FeGa2S4 (P-3m1): theory against experiment

Volume
- calculated, r2SCAN+rVV10: 19.95 Å³/atom
- calculated, rev-vdW-DF2: 19.86 Å³/atom
- calculated, rVV10: 19.34 Å³/atom
- calculated, DFT-LDA: 17.7 Å³/atom
- calculated, vdW-DF-cx: 18.46 Å³/atom
- calculated, r2SCAN meta-GGA: 20.6 Å³/atom
- experiment: 19.91 Å³/atom (diffraction)

Curie-Weiss temperature
- calculated, r2SCAN+rVV10: 17 K
- experiment: -160 K (from the magnetic susceptibility)

Lattice constant c
- calculated, rVV10: 11.9 Å
- calculated, rev-vdW-DF2: 12.22 Å
- experiment: 12.056 Å (diffraction)